First-principles data

Crystal, Symmetry, Method, Enthalpy of formation [eV/atom], lab value
half-Heusler IrMnSn, -, "PET-OMat (a learned potential that was trained on PBE), at its own relaxed structure and not DFT's", -0.1, -
C15 ScAl2, Fd-3m, PBE+D3, -0.5, formation enthalpy -0.4892 eV/atom (reaction calorimetry)
marcasite FeTe2, Pnnm, DFT-PBE, -0.2, "formation enthalpy -17.2 kcal/mol, or -0.249 eV/atom (298 K)"
cubic B6Nd, Pm-3m, HSEsol, -0.5, formation enthalpy -327 kJ/mol (at 298 K)